crystal	space group	case	theory	remark	cell volume per atom [A^3/atom]	measured
Nb4AsP3	Cc, no. 9	Cc site ordering, fraction of unlike pairs = 50%	GGA-PBE	-	16.4	-
HfVO4	P21/c	-0.8% uniaxial strain along [010]	GGA-PBEsol	-	11.0	-
LiInPCl	R3m, no. 160	-	PBE+D3	-	24.2	-
TaOS	Cmmm	-	r²SCAN	-	15.4	-
RbBe2BO3F2	R32, no. 155	-	r²SCAN	-	12.5	volume 12.53 Å³/atom (293 K, diffraction)
Pb2TiMnO6	P4/mmm, no. 123	biaxial ε∥ = +1%, (001) plane	GGA-PBE	-	12.2	-
W3MoO12	P4/mmm, no. 123	biaxial ε∥ = +1%, (001) plane	SevenNet-0 (machine-learned potential)	-	14.6	-
PbGe2Si5	R3m, no. 160	-	SevenNet-0 (machine-learned potential)	-	23.6	-
IrCuAl6	P-6m2, no. 187	-	optB88-vdW	-	15.7	-
Pb2SiC	Pmm2	-2.4% uniaxial strain along [001]	rev-vdW-DF2	-	23.2	-
NbW2MoSe8	P3m1, no. 156	biaxial ε∥ = -2.4%, (0001) plane	PBE+D3(BJ)	-	19.4	-
GaBiI	P-3m1, no. 164	-	rev-vdW-DF2	-	32.5	-
rock-salt LaSe	Fm-3m	-	GGA-PBEsol	-	27.3	volume 27.82 Å³/atom (diffraction)
Pd2Pt3	R-3m, no. 166	-	GGA-PBE	-	15.4	-
LiNbO3	R-3c, no. 167	16 GPa	GGA-PBEsol	-	9.7	LiNbO3 (R-3c) at ambient pressure: volume 10.29 Å³/atom (diffraction)
Zr2TaNb2N5	R3m	-2.25% biaxial strain in the (0001) plane	GGA-PBEsol	-	10.8	-
ZnHfO3	R3c, no. 161	biaxial ε∥ = +1%, (11-20) plane	GGA-PBE	-	12.0	-
anatase-type ZrO2	I41/amd, no. 141	-	PET-OMAD-S (machine-learned potential)	-	14.2	ZrO2 (P21/c): volume 11.88 Å³/atom (diffraction)
BaCuBi	P63/mmc, no. 194	1 GPa	r²SCAN	-	30.2	BaCuBi (P63/mmc) at ambient pressure: volume 30.43 Å³/atom (diffraction)
CoAuNi2Si4	Pm	-	GFN1-xTB (tight binding)	doubtful: it relaxed to a cell whose proportions differ from the given one's by over 8%	14.2	-
PbSb2O6-type SrSb2O6	P-31m	-	revTPSS	-	14.8	volume 14.35 Å³/atom (294 K, diffraction)
PtNiGeSi	Pm	-	GGA-PBE	-	14.6	-
NiCu5Al2	R-3m	-	BLYP	-	13.0	-
LuLaTe6	Amm2, no. 38	-1.2% uniaxial deformation along [100]	PBE+D3(BJ)	-	29.6	-
Bi3V3N8	Pm, no. 6	+2.4% uniaxial deformation along [100]	SevenNet-0 (machine-learned potential)	doubtful: it relaxed to a cell whose proportions differ from the given one's by over 8%	16.4	-
HfTi3Se8	P-4m2	at 1 GPa	DFT-LDA	-	20.4	-
Mg2PbSnS4	Cmmm, no. 65	-	DFT-LDA	-	21.0	-
ScAlP2	P3m1, no. 156	-	GGA-PBEsol	-	22.9	-
ZrN	P63/mmc, no. 194	biaxial ε∥ = -1.5%, (0001) plane	DFT-LDA	-	11.3	unstrained ZrN (Fm-3m): volume 11.99 Å³/atom (diffraction)
RuCo	Cm, no. 8	-	PET-OMat-S (machine-learned potential)	-	12.3	-
LiAlSn2As4	I-4, no. 82	3 GPa	MACE-MPA-0 (machine-learned potential)	-	25.0	-
AgGaSSe	C2, no. 5	chemically ordered, I212121	GGA-PBE	-	24.0	-